DFT results

| formula | symmetry | case | theory | remark | result | experiment |
|---|---|---|---|---|---|---|
| Fe2Pt2Co3 | I4/mmm, #139 | +1.5% biaxial strain in the (100) plane | DFT-PBE | - | average DOS within approximately ±0.2 eV of the Fermi level 1.076 states/eV per atom; spin polarization around the Fermi energy -67.70 %; maximum spin magnetic moment on a single atom 2.792 μB; strain energy per atom 6.121 meV per atom; mean biaxial stress (tension positive) 5.262 GPa | - |
| PtPdSi2 | Pmc21, #26 | +3% biaxial strain in the (001) plane | DFT-PBEsol | - | lattice constant a 3.647 Å; b-axis lattice constant 6.190 Å; lattice constant c 5.421 Å; density ρ 9.706 g/cm³; average nearest-neighbour interatomic distance 2.430 Å; smallest first-neighbour distance of platinum 2.417 Å | - |
| SnBi2Se4 | - | freestanding sheet | DFT-PBE | doubtful | EA 4.62 eV | - |
| ZrCoNiSi2 | I-4m2 | - | DFT-PBEsol | - | average DOS within approximately ±0.2 eV of the Fermi level 0.706 states/eV per atom; spin polarization around the Fermi energy 9.85 %; maximum spin magnetic moment on a single atom 0.353 μB; ħω_p (directional average) 4.522 eV; ωp (basal plane) 3.829 eV; intraband plasma frequency ωp (E ∥ c) 5.658 eV | - |
| CuBiSe2 | R-3m | - | DFT-PBEsol | - | atomic volume 21.5 Å^3/atom | - |
| bismuth tellurochloride | - | freestanding sheet, -1.6% uniaxial strain along a shortest lattice vector | HSE06+D3(BJ) | - | computed VBM–CBM gap 2.47 eV | - |
| TaNbS5 | Amm2, #38 | - | DFT-r2SCAN | - | average DOS within approximately ±0.2 eV of the Fermi level 0.504 states/eV per atom | - |
| SnGe3S4 | Pm, #6 | - | DFT-PBEsol | - | smallest first-neighbour distance of germanium 2.499 Å; maximum distance from Ge to its first-shell neighbors 3.024 Å | - |
| PbSiAs2 | R3m, #160 | - | DFT-PBE | - | average DOS within approximately ±0.2 eV of the Fermi level 0.500 states/eV per atom; average vF 6.254 10⁵ m/s | - |
| stannite Cu2CdSnSe4 | I-42m | -1.6% biaxial strain in the (001) plane | DFT-PBEsol | - | lattice strain Δd/d0 of the (001) planes 2.155 % | - |
| L1₁-ordered CuPt | - | - | DFT (LDA) | doubtful | average DOS within approximately ±0.2 eV of the Fermi level 0.414 states/eV per atom | - |
| Sn2ZnS3 | P3m1, #156 | - | DFT-PBE | - | average electron effective mass 0.77 m_0 | - |
| BaSrZr2O6 | Fm-3m, #225 | - | DFT-PBEsol | - | arithmetic mean of the Voigt and Reuss shear moduli 96.67 GPa; aggregate Young's modulus Y (VRH) 242.4 GPa; elastic stiffness coefficient c11 334.2 GPa; elastic stiffness coefficient c12 79.12 GPa; elastic stiffness coefficient c44 80.21 GPa | - |
| gold(I) bromide | - | freestanding sheet, +3% uniaxial strain in its plane, at right angles to a shortest lattice vector | DFT-PBEsol | - | strain energy per atom 0.979 meV per atom; uniaxial membrane stress (negative in compression) 0.260 N/m | - |
| AgYO2 | P63/mmc | -1% biaxial strain in the (11-20) plane | PET-OMAD-S (machine-learned potential) | - | atomic volume 15.9 Å^3/atom | - |
| BaSe3 | P-421m | +1.5% biaxial strain in the (001) plane | vdW-DF-cx | - | strain energy per atom 3.070 meV per atom; mean biaxial stress (tension positive) 1.185 GPa | - |
| Sn2PbSi | P3m1, #156 | - | PW91+SOC | - | computed VBM–CBM gap 0.00 eV | - |
| Cr23C6-type Ni21Al2B6 | - | - | DFT-PBE | - | magnetic moment 0.00 μ_B/atom | - |
| α-silicon nitride | - | -3% biaxial strain in the (0001) plane | GFN1-xTB (tight binding) | - | average electron effective mass 1.09 m_0 | Si3N4 (amorphous): electron mass 0.5 m_e (film, approximate value) |
| Ru4Ge3Si | R3 | -1% biaxial strain in the (0001) plane | DFT-PBE | - | strain energy per atom 3.607 meV per atom; mean biaxial stress (tension positive) -3.931 GPa | - |
| AuNiPdSn | P3m1 | - | SevenNet-l3i5 (machine-learned potential) | - | atomic volume 18.9 Å^3/atom | - |
| WMoS3Se | P3m1, #156 | -1.5% biaxial strain in the (0001) plane | PBE+D3(BJ) | - | lattice strain Δd/d0 of the (0001) planes 0.528 % | - |
| cubic gallium nitride | - | +2.4% uniaxial strain along [001], other dimensions held | revPBE+D3 | - | lowest ω_opt(Γ) (< 0 if imaginary) 551.5 cm⁻¹ | - |
| rock-salt CrN | Fm-3m | - | DFT-r2SCAN | not the ground state | average DOS within approximately ±0.2 eV of the Fermi level 0.529 states/eV per atom; average vF 2.574 10⁵ m/s; spin polarization around the Fermi energy 80.20 %; maximum spin magnetic moment on a single atom 2.370 μB | ordered moment 2.4 μB (for Cr, in the orthorhombic phase below the Néel point, by neutron diffraction) |